First-principles data

When corundum-type Cr2O3 is calculated with HSE06 hybrid DFT, the computed Eg^dir is 4.517 eV and the maximum site-projected spin moment is 2.370 Bohr magnetons. In experiments on Cr2O3 (R-3c), the ordered moment is 2.8 μB (for Cr, 4.2 K). In experiments on Cr2O3 (corundum, R-3c), the smallest direct gap is 3.2 eV (film, 300 K, UV-Vis-IR absorption).